Mg3Co2Cu [Cmmm] by AM05 => volume 13.8 Å³/atom
Al2ZnO4 spinel [Fd-3m], biaxially strained by -0.5% in the (001) plane by DFT-r2SCAN => volume 9.4 Å³/atom; vs expt.: unstrained Al2ZnO4 (Fd-3m): volume 9.44 Å³/atom (diffraction)
ordered Mg0.8Zn0.2O [Immm], at a pressure of 4 GPa by WC => volume 9.3 Å³/atom
AuLaBaTe3 [P21/m] by PET-OMAD-S (machine-learned potential) (remark: doubtful: this method may have relaxed the cell to another structure than the given one) => volume 34.6 Å³/atom
Bi4PbSnZnBe [I-4] by DFT-HSE06 => volume 33.2 Å³/atom
K6O2S [P-31m], at a pressure of 6 GPa by SCAN => volume 22.6 Å³/atom
PtMn3N antiperovskite by DFT-PBEsol (remark: not the ground state) => volume 11.2 Å³/atom; vs expt.: volume 12.53 Å³/atom (diffraction)
As2SSe2 [R-3m] by rVV10 => volume 23.2 Å³/atom